Simulation summary

* cubic MoTc3 (space group Pm-3m, #221): DFT (r2SCAN) volume 14.6 Å3/atom
* orthorhombic Na2SnI4 (space group Fmmm, #69): DFT (r2SCAN) volume 38.5 Å3/atom
* rhombohedral Li4AgCl5 (space group R-3m, #166): r2SCAN+rVV10 volume 17.3 Å3/atom
* triclinic Tl3InMo2O8 (space group P1, #1): r2SCAN+rVV10 volume 18.6 Å3/atom
* cubic BiPtTe (space group P2_13, #198): r2SCAN+rVV10 volume 24.9 Å3/atom
* MnP-type platinum monosilicide: DFT (r2SCAN) volume 15.1 Å3/atom; vs experiment: volume 14.95 Å³/atom (diffraction)
* orthorhombic GeSb2 (space group Pnma, #62): DFT (r2SCAN) volume 32.5 Å3/atom
* orthorhombic CaLaGaO4 (space group Pnma, #62): DFT (r2SCAN) volume 15.5 Å3/atom; vs experiment: CaLaGaO4 (Pna21): volume 15.49 Å³/atom (diffraction)
* KReO4 (space group I41/amd): DFT (r2SCAN) volume 19.3 Å3/atom; vs experiment: KReO4 (I41): volume 16.84 Å³/atom (diffraction)
* InCrSn2Se6 (space group P-31m): r2SCAN+rVV10 volume 26.6 Å3/atom
* cubic Na3RhF6 (space group Fm-3m, #225): r2SCAN+rVV10 volume 13.5 Å3/atom
* La2AlRhO6 (space group R-3): DFT (r2SCAN) volume 11.7 Å3/atom